DFT results

- rhombohedral Al<sub>2</sub>NP [No. 160], shear strain of +2.25% between the [0001] and [1-100] directions: PBE+D3(BJ) lowest optical phonon at the zone centre (negative if imaginary) 147.0 cm⁻¹
- HfTa [Cmmm], +4.5% shear strain between [001] and [010]: LAK density of states within about 0.2 eV of the Fermi level 1.567 states/eV per atom, mean Fermi velocity 3.972 10⁵ m/s
- rock-salt TaC [Fm-3m]: AM05 volume 10.9 Å³/atom; vs experiment: volume 11.04 Å³/atom (diffraction)
- alpha-PbO2-type SnO<sub>2</sub>, at p = 7.5 GPa: PBEsol theoretical smallest direct gap 1.597 eV; vs experiment: SnO2 (Pbcn): band gap 3.74 eV (film, optical transmission)
- tetragonal RuO<sub>2</sub> [No. 136], -1.2% biaxial strain parallel to (001): r2SCAN strain normal to the (001) plane 0.869 %
- rock-salt ZrN [No. 225]: LDA elastic constant C44 125.5 GPa, Poisson's ratio (Hill average) 0.254, longitudinal speed of sound in a polycrystal 8.206 km/s, transverse speed of sound in a polycrystal 4.715 km/s, elastic Debye temperature 687.4 K; vs experiment: C44 138 GPa (295 K, neutron scattering), Poisson's ratio 0.25, Debye temperature 515 K (calorimetric)
- hexagonal Ti<sub>3</sub>Nb<sub>2</sub>Al<sub>3</sub> [No. 193]: PET-MAD-S 1.6 (machine-learned potential) energy of formation -0.30 eV/atom
- tetragonal PtCu<sub>2</sub>Al<sub>3</sub> [No. 123]: PBEsol energy of formation -0.46 eV/atom
- tetragonal Bi<sub>2</sub>O<sub>2</sub>Se [No. 139], under uniaxial strain of -2.4% in the [001] direction: HSE06@PBE theoretical band gap 1.12 eV
- orthorhombic AlB<sub>2</sub>N<sub>3</sub> [No. 44], shear strain of +2.25% between the [010] and [001] directions: mBJ hole mass (harmonic mean over directions) 0.808 m_e
- tetragonal Fe<sub>4</sub>CoPt<sub>3</sub> [No. 139], +2.4% biaxial strain parallel to (001): PBE theoretical band gap 0.00 eV
- double perovskite Ba<sub>2</sub>YNbO<sub>6</sub>, under uniaxial strain of -3% in the [111] direction: GLLB-SC theoretical smallest direct gap 5.590 eV; vs experiment: unstrained Ba2YNbO6 (Fm-3m): band gap 3.8 eV (powder, diffuse reflectance)